Simulation summary

When ZrSSe (space group P3m1, #156) is calculated with r²SCAN+D3(BJ), the mean atomic volume is 24.1 Å3/atom. We ran DFT-PBEsol on GaAlAsP (space group Pm, #6) and found that its mean atomic volume is 21.5 Å3/atom. We ran DFT (r2SCAN) on MnS (space group Fm-3m) (remark: doubtful) and found that its mean atomic volume is 17.8 Å3/atom. Measurements on MnS (F-43m) find a volume of 21.95 Å³/atom (diffraction). We ran PET-OMat-S (machine-learned potential) on Ge2SbAuTe5 (space group P3m1, #156) and found that its mean atomic volume is 28.1 Å3/atom. When SnGe (space group F-43m) is calculated with DFT (r2SCAN), the mean atomic volume is 28.8 Å3/atom. When InBP2 (space group P3m1) is calculated with DFT-PBE, the mean atomic volume is 18.4 Å3/atom. We ran DFT-PBE on Pd4GeSi (space group P-6, #174) and found that its mean atomic volume is 14.9 Å3/atom. We ran rev-vdW-DF2 on Hf4TiSnS12 (space group P-1, #2) and found that its mean atomic volume is 21.7 Å3/atom. We ran DFT-PBE on MnPO4 (space group Cmcm, #63) and found that its mean atomic volume is 11.2 Å3/atom. We ran PBE+D3(BJ) on Janus SnSSe and found that its mean atomic volume is 23.9 Å3/atom. We ran MACE-MPA-0+D3(BJ) (machine-learned potential) on Si2GeO6 (space group C222, #21) and found that its mean atomic volume is 14.6 Å3/atom. When rock-salt BaO (space group Fm-3m) is calculated with MACE-MPA-0 (machine-learned potential), the mean atomic volume is 21.8 Å3/atom.